Task: estimate the r²SCAN+rVV10 result for NaBa3Rh (space group P6_3/mmc).
Answer: volume 45.4 Å³ per atom

Task: estimate the DFT (r2SCAN) result for RbLiBeF4 (space group P3).
Answer: volume 13.4 Å³ per atom

Task: estimate the DFT (r2SCAN) result for B2 LaMg.
Answer: volume 31.5 Å³ per atom
In the lab, it shows a volume of 31.17 Å³/atom (diffraction).

Q: What does r²SCAN+rVV10 give for AuSbTe (space group C2/c)?
A: The volume is 27.2 Å³ per atom.

Task: estimate the r²SCANh result for SrPb2TeO6 (space group Fm-3m).
Answer: volume 15.2 Å³ per atom

Q: What does DFT (r2SCAN) give for Mo2CoB2 (space group Immm)?
A: The volume is 10.1 Å³ per atom.

Task: estimate the DFT (r2SCAN) result for B2 FeRh.
Answer: volume 13.4 Å³ per atom
In experiments on it, the volume is 13.41 Å³/atom (diffraction).

Task: estimate the DFT (r2SCAN) result for ScNiPdSi3 (space group I4/mmm).
Answer: volume 14.9 Å³ per atom

Task: estimate the r²SCAN+rVV10 result for LaBiO2I2 (space group P4mm).
Answer: volume 25.5 Å³ per atom

Task: estimate the hybrid DFT (HSE06) result for La3Zn3SbSi2O14 (space group P321).
Answer: volume 13.3 Å³ per atom

Q: What does DFT (r2SCAN) give for BaSrSn2N4 (space group I-4)?
A: The volume is 17.8 Å³ per atom.

Q: What does DFT (r2SCAN) give for Ca4Rh7As6 (space group Im-3m)?
A: The volume is 17.1 Å³ per atom.

Task: estimate the r²SCAN+rVV10 result for ZnCr2O2Cl4 (space group Cm).
Answer: volume 19.2 Å³ per atom

Task: estimate the DFT (r2SCAN) result for BaMnCoP2 (space group Cmme).
Answer: volume 19.5 Å³ per atom

Q: What does DFT (PBE) give for Heusler Ru2TiGa (space group Fm-3m)?
A: The volume is 14.2 Å³ per atom.

Task: estimate the DFT (r2SCAN) result for Mn3CrS4 (space group Pmn2_1).
Answer: volume 21.1 Å³ per atom

Task: estimate the DFT (r2SCAN) result for YMgMn4 (space group F-43m).
Answer: volume 18.7 Å³ per atom

Q: What does DFT (r2SCAN) give for CsTh2Se6 (space group Immm)?
A: The volume is 31.3 Å³ per atom.

Q: What does DFT (r2SCAN) give for Sr2Bi3Fe3O12 (space group P1)?
A: The volume is 12.8 Å³ per atom.

Q: What does DFT (r2SCAN) give for U2TiO6 (space group Ccce)?
A: The volume is 12.7 Å³ per atom.

Task: estimate the r²SCAN+U result for LaYMn2O6 (space group R3).
Answer: volume 11.8 Å³ per atom

Task: estimate the DFT (PBE) result for double perovskite NaBa2ReO6.
Answer: volume 14.7 Å³ per atom
When it is measured, the volume is 14.18 Å³/atom (diffraction).

Task: estimate the DFT (r2SCAN) result for SrAgSeF (space group P4/nmm).
Answer: volume 20.2 Å³ per atom

Q: What does hybrid DFT (HSE06) give for CuHf2N3 (space group Cmcm)?
A: The volume is 13.8 Å³ per atom.

Q: What does DFT (r2SCAN) give for LaCd2O2(AsO4) (space group Cmc2_1)?
A: The volume is 14.3 Å³ per atom.

Q: What does DFT (r2SCAN) give for HfMn4P2 (space group P4_2/mnm)?
A: The volume is 12.9 Å³ per atom.

Task: estimate the r²SCAN+rVV10 result for TaOCl2 (space group Pmmn).
Answer: volume 19.9 Å³ per atom

Q: What does DFT (r2SCAN) give for YRh3Si2 (space group P6/mmm)?
A: The volume is 15.9 Å³ per atom.

Q: What does DFT (r2SCAN) give for Ti3Fe9Si4 (space group P4/mmm)?
A: The volume is 11.1 Å³ per atom.

Task: estimate the DFT (PBE) result for Gd3Ni2 (space group Pnma).
Answer: volume 23.6 Å³ per atom
When Gd3Ni2 (C2/m) is measured, the volume is 23.18 Å³/atom (293 K, diffraction).

Q: What does r²SCAN+rVV10 give for Ca3CCl2 (space group Immm)?
A: The volume is 21.4 Å³ per atom.

Task: estimate the DFT (r2SCAN) result for Ag3CuF6 (space group P-3m1).
Answer: volume 15.4 Å³ per atom